compound; space group; system; method; work function [eV]; experiment
niobium disilicide (NbSi2); -; (0001) slab, ~9 Å thick; DFT (PBEsol); 4.05; -
palladosilicide (dipalladium silicide); -; (10-10) facet, 16.7 Å thick layer; DFT (PBEsol); 4.69; Pd2Si (P-62m): work function = 5.1 eV (approximate mid-value of reported values)
rhombohedral ordered InP0.5As0.5; R-3m, no. 166; (11-20) facet, 5.9 Å thick layer; DFT (PBE); 4.56; -
face-centered cubic gold; -; (110) facet, 13.0 Å thick layer; DFT (PBEsol); 5.00; work function = 5.37 eV (fcc, (110) face)